DFT results

Measurements on BaSnO3 (Pm-3m) find an electronic permittivity of 4.3 (cubic perovskite, single crystal, 300 K, spectroscopic ellipsometry). revPBE+D3 predicts that cubic perovskite BaSnO3 has an electronic permittivity of 4.98. Experiment gives SnTe (Fm-3m) a zone-centre TO phonon of 3.2 meV, or 25.8 cm⁻¹ (rock salt, 4 K). optB86b-vdW gives rock-salt SnTe (remark: too near zero to be told from an imaginary frequency; without LO-TO splitting) a highest zone-center phonon frequency of 11 cm-1. When Ag8GeS6 (Pna21) is measured, the band gap is 1.4 eV (single crystal). r2SCAN with spin-orbit coupling gives Ag8GeS6 (space group Pna21) (on the r2SCAN structure) a theoretical least direct gap of 0.93 eV. As measured, YMnO3 (P63cm) has a = 6.141, c = 11.4 Å (hexagonal). r2SCAN+rVV10 gives h-YMnO3 (space group P63cm) a lattice constant a of 6.093 Å and a lattice constant c of 11.431 Å. LAK predicts that orthorhombic BaLa2In2S7 (space group Pbam) has a formation energy of -1.85 eV/atom. When Tl (P63/mmc) is measured, a = 3.46 Å (hex). PBE+D3 gives hexagonal close-packed Tl a lattice constant a of 3.504 Å and a lattice constant c of 5.559 Å. Experiment gives ZrMo2 (Fd-3m) a = 7.596 Å (C15). r2SCANh predicts that cubic Laves phase ZrMo2 has a lattice constant a of 7.580 Å. As measured, Hg3Se2Br2 (C2/m) has a band gap of 2.22 eV (direct). G₀W₀@PBE predicts that monoclinic Hg3Se2Br2 (space group C2/m) (structure relaxed with r2SCAN+rVV10) has a theoretical least direct gap of 2.53 eV. vdW-DF3-opt2 gives tetragonal CdSiP2 (space group I-42d) an isotropic shear modulus of 39.1 GPa, an isotropic Young's modulus of 101 GPa, an isotropic Poisson's ratio of 0.288, an elastic constant C11 of 119 GPa, an elastic constant C12 of 57.8 GPa and an elastic constant C13 of 63.7 GPa. HSE06 predicts that CaSi2B2O8 (space group Pnma) has an electronic permittivity of 2.62. PBE predicts that rhombohedral CrF3 (space group R-3c) has a volume of 12.6 Å³/atom. Experiment gives CeVO4 (I41/amd) a bulk modulus of 125 GPa (zircon, powder, 300 K, high-pressure synchrotron XRD). RPBE, Reuss's bound, as under hydrostatic pressure gives CeVO4 (space group I41/amd) a bulk modulus of 75 GPa. B3LYP gives monoclinic CuHg(SeO3)2 (space group P21/c) (r2SCAN-optimized structure) a theoretical band gap of 3.88 eV. Measurements on MgCu2 (Fd-3m) find a volume of 14.42 Å³/atom (diffraction). B3LYP gives C15 MgCu2 a volume of 15.1 Å³/atom. B3LYP predicts that CsSnI3 (space group Pnma) (on the r2SCAN+rVV10 structure) (remark: it relaxed far from the starting structure) has a theoretical least direct gap of 1.59 eV. HSEsol gives tetragonal Nb5Ge3 (space group I4/mcm) a net magnetic moment of 0.00 μB/atom. MS2 predicts that rock-salt BaS (space group Fm-3m) has an isotropic shear modulus of 26.1 GPa, an isotropic Young's modulus of 65.7 GPa, an isotropic Poisson's ratio of 0.257, an elastic constant C11 of 99.7 GPa, an elastic constant C12 of 17.7 GPa and an elastic constant C13 of 17.7 GPa. In the lab, ZrB12 (Fm-3m) shows a C11 of 443 GPa (low-temperature measurement) and a C12 of 129 GPa (low-temperature measurement). rev-vdW-DF2 predicts that ZrB12 (space group Fm-3m) has an isotropic shear modulus of 206 GPa, an isotropic Young's modulus of 478 GPa, an isotropic Poisson's ratio of 0.161, an elastic constant C11 of 437 GPa, an elastic constant C12 of 134 GPa and an elastic constant C13 of 134 GPa. Experimentally, Zn (P63/mmc) has a highest zone-centre phonon of 4.57 THz, or 152 cm⁻¹ (hcp, 80 K, Γ3+ mode). vdW-DF2 gives hexagonal close-packed Zn (remark: it relaxed far from the starting structure; without LO-TO splitting) a highest zone-center phonon frequency of 51 cm-1. In experiments on MgMoO4 (C2/m), the formation enthalpy is -1400 kJ/mol (298 K, Kubaschewski's thermochemical tables). B3LYP predicts that beta-MgMoO4 (space group C2/m) has a formation energy of -2.55 eV/atom. In experiments on GeSe (Pnma), the smallest direct gap is 1.15 eV (single crystal, room-temperature absorption). BEEF-vdW predicts that α-GeSe (space group Pnma) has a theoretical least direct gap of 1.15 eV. In the lab, CsSCN (Pnma) shows a volume of 26.31 Å³/atom (diffraction). r2SCAN predicts that orthorhombic CsSCN (space group Pnma) has a volume of 26.7 Å³/atom. Experimentally, TlBr (Pm-3m) has a bulk modulus of 22.4 GPa (CsCl type, 300 K, adiabatic). r2SCAN0 predicts that CsCl-type TlBr (space group Pm-3m) has a bulk modulus of 24 GPa. As measured, Cs3Bi2I6Cl3 (P-3m1) has an optical gap of 2.07 eV. HSE06+D3 gives trigonal Cs3Bi2I6Cl3 (space group P-3m1) a theoretical least direct gap of 2.62 eV. revPBE+D3 predicts that cubic Cd2Re2O7 (space group Fd-3m) has a formation energy of -1.26 eV/atom. In the lab, CuSbS2 (chalcostibite, Pnma) shows a highest zone-centre phonon of 335 cm⁻¹ (film, Raman). optB86b-vdW predicts that chalcostibite CuSbS2 (space group Pnma) (remark: without LO-TO splitting) has a highest zone-center phonon frequency of 332 cm-1. When TiAu (Pm-3m) is measured, the volume is 17.23 Å³/atom (diffraction). vdW-DF2 predicts that B11 TiAu has a volume of 18.6 Å³/atom. PBE0 gives monoclinic Tl2CeP2S7 (space group P21/c) a spin moment of Ce of 0.98 μB. r2SCAN0 gives Cs2SO4 (space group Pnma) (remark: without LO-TO splitting) a highest zone-center phonon frequency of 1188 cm-1. Measurements on ZnSnP2 (I-42d) find a band gap of 1.45 eV (298 K). G₀W₀@r2SCAN predicts that ordered chalcopyrite ZnSnP2 (r2SCAN-optimized structure) has a theoretical band gap of 1.66 eV. PBE predicts that tetragonal HfAg (space group P4/nmm) has a volume of 19.7 Å³/atom. Experimentally, AlN (P63mc) has a formation enthalpy of -318 kJ/mol (hexagonal, 298.15 K). OFR2 gives w-AlN a formation energy of -1.50 eV/atom.